Simulation summary

| crystal | space group | case | observed | theory | remark | ΔH_f [eV/atom] |
|---|---|---|---|---|---|---|
| ordered Sr3.5Ca0.5InBi | Fmm2 | - | - | PET-OMat-S (machine-learned potential) | - | -0.50 |
| ordered Zr0.5Ti0.5Se2 | P2/m | - | - | LDA | doubtful: it includes the strain energy of another functional's geometry | -1.23 |
| ordered Hf2AsO2Br0.5Cl0.5 | P1 | - | - | LDA | doubtful: it includes the strain energy of another functional's geometry | -2.47 |
| CaH2GeO4 | I-42d | - | - | PBEsol+D3(BJ) | doubtful: it includes the strain energy of another functional's geometry | -1.96 |
| GaInNAs | P3m1 | - | - | PBE | doubtful: it includes the strain energy of another functional's geometry | -0.03 |
| α-SrSi2 | - | - | SrSi2 (I41/amd): formation enthalpy -120.9 kJ/mol (298 K, Knudsen effusion mass spectrometry and weight loss) | optB86b-vdW | doubtful: it includes the strain energy of another functional's geometry | -0.41 |
| ordered Sn0.0625Si0.3125Ge0.625 | Imm2 | - | - | PBEsol | doubtful: it includes the strain energy of another functional's geometry | 0.05 |
| ordered InP0.25As0.75 | Pmm2 | - | - | PBEsol | - | -0.20 |
| Al6Co2RhCu3 | Cmmm | - | - | LAK | doubtful: it includes the strain energy of another functional's geometry | -0.43 |
| MoV3O6 | R3 | - | - | PBE+D2 | doubtful: it includes the strain energy of another functional's geometry | -2.17 |
| ordered InTe0.5Se0.5 | - | 2D form | - | r2SCAN | - | -0.55 |
| SnTi2HfO8 | Imm2 | - | - | rSCAN | doubtful: it includes the strain energy of another functional's geometry | -3.04 |
| InTe | R3m | 2D form, 1L | - | PBEsol+D3(BJ) | - | -0.09 |
| Al3BP4 | P-43m | - | - | PBE | - | -0.42 |
| TaN | P63/mmc | - | TaN (phase not stated): formation enthalpy -58.2 kcal/mol (298 K) | LDA | doubtful: it includes the strain energy of another functional's geometry | -1.35 |
| AlGaNP | P3m1 | - | - | LDA | doubtful: it includes the strain energy of another functional's geometry | -0.50 |